Simulation summary

face-centered cubic thorium, NSP calculation
functional: r2SCAN meta-GGA
volume: 32.0 Å³/atom
measured: Th (Fm-3m): volume = 32.86 Å³/atom (diffraction)

K<sub>2</sub>Ga<sub>3</sub> (I4/mmm)
functional: r2SCAN meta-GGA
volume: 27.3 Å³/atom